Computed values

Calculations on trigonal KTa6Se8 (space group P-3) with r²SCAN yield a V/N of 20.6 Å³/atom.

With r²SCAN, we obtain for MgNiP (space group Pnma) a V/N of 13.4 Å³/atom.

Calculations on tetragonal CuInSiS4 (space group I-4) with r²SCAN yield a V/N of 21.8 Å³/atom.

With r²SCAN, we obtain for tetragonal HfVGe (space group I4/mmm) a V/N of 16.6 Å³/atom.

Calculations on tetragonal BaSr2AlO4F (space group I4/mcm) with r²SCAN yield a V/N of 14.8 Å³/atom.

Calculations on hexagonal LaPt4B (space group P6/mmm) with r²SCAN yield a V/N of 16.7 Å³/atom.

Calculations on trigonal Ti3Pd2AuBN2 (space group P3m1) with r²SCAN yield a V/N of 11.9 Å³/atom.

With r²SCAN, we obtain for CaLaAlGeO6 (space group R3) a V/N of 10.7 Å³/atom.

Calculations on monoclinic CsTi3Sb3 (space group C2/m) with r2SCAN+rVV10 yield a V/N of 26.5 Å³/atom.

Calculations on hexagonal Li3Sr4CuAs4 (space group P6_3/mmc) with r2SCAN+rVV10 yield a V/N of 23.0 Å³/atom.

Calculations on orthorhombic V2TeO7 (space group Pca2_1) with r²SCAN yield a V/N of 17.9 Å³/atom.

With r²SCAN, we obtain for Na3Ga(HPO4)(PO4)(OH) (space group C2/m) a V/N of 11.3 Å³/atom.

With r²SCAN, we obtain for YInAs2 (space group P3m1) a V/N of 27.2 Å³/atom.

Calculations on hexagonal Ru2Si (space group P-62m) with r²SCAN yield a V/N of 13.4 Å³/atom.

Calculations on anti-CdCl2-type cesium monoxide (space group R-3m) with HSE06+D3 yield a V/N of 33.3 Å³/atom. When Cs2O (R-3m) is measured, the volume is 33.10 Å³/atom (diffraction).

With r²SCAN, we obtain for Ba3PbBi4O12 (space group P1) a V/N of 16.8 Å³/atom.

With r²SCAN, we obtain for Ca3ZnMnO6 (space group R-3c) a V/N of 11.5 Å³/atom.

Calculations on Zr3TiWMnGe3 (space group Immm) with r²SCAN yield a V/N of 17.6 Å³/atom.

Calculations on Lu3Nb6C8 (space group P-31m) with r²SCAN yield a V/N of 12.8 Å³/atom.

Calculations on triclinic Ag32Cu15Ge2O4(PO4)15 (space group P1) with r²SCAN yield a V/N of 12.9 Å³/atom.

Calculations on orthorhombic TiFeSi2 (space group Pbam) with r²SCAN yield a V/N of 12.8 Å³/atom. Experiment gives it a volume of 13.05 Å³/atom (diffraction).

With r²SCAN, we obtain for FeNi2Pt3 (space group Cmmm) a V/N of 13.4 Å³/atom.

Calculations on Ca5V3O13 (space group P63/m) with r2SCAN+U yield a V/N of 13.8 Å³/atom.

With r²SCAN, we obtain for orthorhombic PrTh3Al8 (space group Pmmn) a V/N of 23.6 Å³/atom.

Calculations on triclinic (NH4)3CsSn4F12 (space group P1) with r²SCAN yield a V/N of 13.5 Å³/atom.

Calculations on Mg10Ni3O16 (space group C2/m) with r2SCAN+U yield a V/N of 9.8 Å³/atom.

Calculations on Pd3SiTe5 (space group P31m) with r²SCAN yield a V/N of 24.6 Å³/atom.

Calculations on hexagonal MgZrAs2 (space group P6_3mc) with r²SCAN yield a V/N of 20.9 Å³/atom.

Calculations on orthorhombic Ag2GeSeS2 (space group Cmc2_1) with r²SCAN yield a V/N of 23.6 Å³/atom.

With r2SCAN+rVV10, we obtain for orthorhombic Ba6PtBi2 (space group Immm) a V/N of 41.1 Å³/atom.

Calculations on monoclinic Mg10VO12 (space group C2) with r2SCAN+U yield a V/N of 9.6 Å³/atom.

Calculations on orthorhombic La3GaC (space group Pnma) with r²SCAN yield a V/N of 27.5 Å³/atom.